First-principles data

Calculations on Ni6GaSi [P4/mmm] with r²SCAN yield a net moment of 0.16 μB per atom.
Calculations on S_{i} in B-Nb2O5 with r²SCAN, against HSE06's band edges yield a defect's donor level, below the conduction-band bottom of 1.23 eV.
Calculations on the monoclinic Pt2Bi3Sb (100) surface [P2_1] with r²SCAN+rVV10 yield a surface energy of 0.81 J/m².
Calculations on the (201) surface of Ni5B2 [C2/c] (no spin) with r²SCAN yield a work function of 5.01 eV.
Calculations on monoclinic GaV3O8 [P2_1/m] with HSE06 yield a net moment of 0.00 μB per atom.
Calculations on tetragonal La16Pd31PtB32C16 [I-42m] with r²SCAN yield a volume of 13.4 Å³ per atom.
Calculations on Si_{i} in triclinic CaGd4O7 [P-1] with r²SCAN (remark: with the framework broken) yield a binding energy of one added Si atom of -4.76 eV.
Calculations on SrZn2O3 [Cmc21] with r²SCAN+rVV10 yield an energy of formation of -2.11 eV per atom.
Calculations on orthorhombic CdAlSbTe [Pmn2_1] with HSE06 yield a calculated least direct gap of 1.73 eV and a calculated band gap with spin-orbit coupling of 1.51 eV.
Calculations on tetragonal MgZn3Te4 [I-42m] with HSE06 yield a calculated least direct gap of 2.46 eV. As measured, MgZn3Te4 (alloy, F-43m) has a band gap of 2.4 eV (UV-vis-NIR transmittance).
With r²SCAN+rVV10, we obtain for Ca2ZnSi2O7 [P-421m] a bulk modulus of 103 GPa.
With rev-vdW-DF2, we obtain for rhombohedral Bi2SeS2 [R-3m] a barrier to sliding of 2.96 meV/Å² and a barrier to sliding, at the harder gap if there are two of 2.96 meV/Å².
With r²SCAN, we obtain for the tetragonal Ba2MgSi2O7 (201) surface a surface energy of 1.05 J/m².
With r²SCAN, we obtain for trigonal Nb3TeI3Cl4 [P3m1] an electronic permittivity by r2SCAN of 7.14.
Calculations on LaFe2Si2 [I4/mmm] with r²SCAN yield a volume of 17.1 Å³ per atom.
Calculations on Zn2In2O5 [R3m] with an optimally tuned hybrid (PBE-based) yield a tuned share of exact exchange at short range of 24.4 % and a spread of the Wannier function that it's tuned on of 1.39 Å².
With r²SCAN, we obtain for hexagonal W5N6 [P6_3/mcm] an energy of formation of -0.35 eV per atom.
With r²SCAN+rVV10, we obtain for cubic Nd4RuAl [F-43m] a density of 7.16 g/cm³, an energy above competing phases of -13 meV/atom and a states at Fermi level of 0.66 per eV per atom.
Calculations on wurtzite-derived CdGeN2 with HSE06 yield a complexity factor of the electrons in HSE06 of 1, an electron mass in HSE06, in the lightest direction of 0.19 mₑ, an electron mass in HSE06, in the heaviest direction of 0.20 mₑ, an assured complexity factor of the electrons in HSE06 of 1, an assured density-of-states mass of the electrons in HSE06 of 0.19 mₑ and a least vertical distance from the electrons' band to the next, near its edge, in HSE06, up to 5 eV of 3.02 eV.
With G0W0 with spin-orbit coupling, we obtain for tetragonal In2Se2S [I4_1md] a calculated band gap of 2.81 eV.
Calculations on tetragonal SrSm2S2F4 [I4/mmm] with r²SCAN+rVV10 yield a shear modulus of 56 GPa and a Young's modulus of 143 GPa.
With r²SCAN, we obtain for tetragonal CeSi2 [I4_1/amd] a volume of 20.3 Å³ per atom.
Calculations on orthorhombic YMoC2 [Pnma] with r²SCAN+rVV10 yield an energy of formation of -0.39 eV per atom.
Calculations on the orthorhombic Sr2CaAlO4F (211) surface [Ima2] with r²SCAN yield a surface energy of 1.13 J/m².